Calculated properties

- Cs5GeSbAs2 (space group Pnma): hybrid DFT (HSE06) mean atomic volume 43.9 Å³/atom
- Ni2SiO4 (space group Fd-3m), temperature: 300: Boltzmann equation in PET-OMat, on a structure that the potential relaxed and DFT didn't mode-averaged relative phonon linewidth ⟨Γ/ω⟩ (MLFF + BTE, 300 K) 1.08 %, off-diagonal share of the lattice thermal conductivity at room temperature in an MLIP-based BTE calculation 1.90 %, MLIP-BTE ratio of four-phonon to total scattering for heat-conducting modes at room temperature 3.2 %, Λ50 at room temperature (phonon BTE, MLIP) 92.2 nm
- Sc2Ti5O13 (space group P-1): r²SCAN with the gap of HSE06, with independent particles film k at 365 nm 0.00, n (film, λ = 365 nm) 2.57
- TaWSi4 (space group P4/nmm), (112) surface: DFT (r2SCAN) specific surface energy 2.49 J m⁻²
- Tl6Ti2O7 (space group C2/m): G0W0 with spin-orbit coupling theoretical bandgap 2.27 eV
- intermetallic WMo2Tc3Al(111) (space group P4/mmm): DFT (r2SCAN) specific surface energy 2.95 J m⁻²
- yttrium chromium boride YCrB4 (space group Pbam), (041) surface: r²SCAN+rVV10 workfunction 4.14 eV
- intermetallic Na2Li2Zn15 (space group R-3m): DFT (r2SCAN) B0 64 GPa
- V7SbO20 (space group P1): r²SCAN+rVV10 (remark: without LO-TO splitting) highest phonon wavenumber at q = 0 (without LO–TO splitting) 1076 cm^-1
- cesium cadmium indium sulfide CsCdInS3 (space group Cmcm): Meep, on r²SCAN with the gap of HSE06 extinction ratio of the wire grid at 193 nm 26.7 dB, transmission of the wire grid at 193 nm 28 %
- CaTa2O6 (space group C2/m): DFT (r2SCAN) mean atomic volume 13.8 Å³/atom; vs expt.: CaTa2O6 (Pnma): volume 12.41 Å³/atom (diffraction)
- Cu2MgO4 (space group I41/a), gap: HSE06, wavelength: 365, period: 100, width: 30, height: 150: r²SCAN+U with the gap of HSE06, with independent particles n (film, λ = 365 nm) 3.87, film k at 365 nm 1.69
- DySi3O (space group R-3m), temperature: 300: r²SCAN+rVV10 phonon thermal conductivity κph in the direction where it is highest, from the Boltzmann equation with r2SCAN at room temperature 21.67 W/mK, average LTC at room temperature excluding isotope scattering, from r2SCAN Boltzmann transport calculations 16.48 W/mK, fractional four-phonon contribution to the inverse lifetime of heat-carrying phonons at room temperature from Boltzmann transport theory at the r2SCAN level 5.8 %, phonon mean free path at which the normalized cumulative κL reaches 0.5 (BTE with r2SCAN, T = 300 K) 38.4 nm, a-axis lattice thermal conductivity at room temperature (r2SCAN, phonon BTE) 21.67 W/mK, component of the lattice thermal conductivity tensor along b at room temperature (DFT-r2SCAN, BTE) 21.67 W/mK
- In4GaN5 (space group Cmc21), gap: G0W0, wavelength: 193, period: 100, width: 30, height: 150: r²SCAN with the gap of G₀W₀@r²SCAN, with independent particles n (film, λ = 193 nm) 2.17, film k at 193 nm 1.23
- lithium tungsten oxide Li3W2O7 (space group Cmc21): r²SCAN+rVV10 B0 99 GPa
- indium nitride InN (space group Pbam): DFT (r2SCAN) density 6.73 g cm⁻³, energy above the convex hull of competing phases 30 meV per atom, cohesive energy per atom 3.66 eV per atom; vs expt.: InN (P63mc): density 6.89 g/cm³ (298 K, Archimedean displacement), cohesive energy 3.86 eV per atom (heats of formation)
- Ag2HgSiSe3S (space group Cm): r²SCAN+rVV10 B0 46 GPa
- copper ruthenium oxide CuRuO2 (space group P21/m): r²SCAN+U theoretical bandgap 0.61 eV
- calcium lead selenide CaPbSe2 (space group R-3m): DD-r²SCANH with spin-orbit coupling energy by which the lowest direct gap exceeds the band gap with the DD-r2SCANH functional 0.00 eV
- Mo2Si2O7 (space group P-31m): r²SCAN+U, at 300 K with vibrations atomic volume at room temperature with phonon contributions (r2SCAN+U) 13.38 Å³/atom
- copper cadmium phosphide Cu2CdP8 (space group P-1): r²SCAN+rVV10 shear modulus 41 GPa, elastic modulus (E) 106 GPa
- CuNOF4 (space group P21/m): hybrid DFT (HSE06) theoretical bandgap 3.48 eV
- potassium telluride K5Te (space group Pmmn), (001) surface: DFT (r2SCAN) specific surface energy 0.06 J m⁻²
- titanium vanadium oxide TiV2O7 (space group Pa-3): DFT (r2SCAN) r2SCAN-calculated ε_inf 4.86
- Li8Sb (space group P-3m1): DFT (r2SCAN) density 1.74 g cm⁻³, energy above the convex hull of competing phases 22 meV per atom, cohesive energy per atom 1.99 eV per atom, DOS(EF) 0.26 per eV per atom
- W2SiS6 (space group Aem2): optB86b-vdW mean atomic volume 22.6 Å³/atom
- copper oxide Cu5O6 (space group P2/m): r²SCAN+U mean atomic volume 15.6 Å³/atom
- Sc2Mg12N3 (space group R-3m): DFT (r2SCAN) shear modulus 35 GPa, elastic modulus (E) 88 GPa
- intermetallic Cu7Be6 (space group R-3m): isotropic Eliashberg theory in PBEsol isotropic Migdal–Eliashberg critical temperature 0.5 K
- scandium gold silicide ScAuSi (space group F-43m), (211) surface: DFT (r2SCAN) specific surface energy 1.10 J m⁻²
- BaZn2O3 (space group Immm): DFT (r2SCAN) shear modulus 56 GPa, elastic modulus (E) 146 GPa
- cerium beryllium chromium oxide Ce3Be3Cr2O12 (space group Ia-3d): r²SCAN+U shear modulus 98 GPa, elastic modulus (E) 252 GPa